RhNiAs (P4/nmm): calculated and measured properties

Lattice constant c: calculated: PBEsol 6.112 Å | experiment: 6.157 Å (zaccariniite, Cu2Sb type); 6.161 Å (diffraction)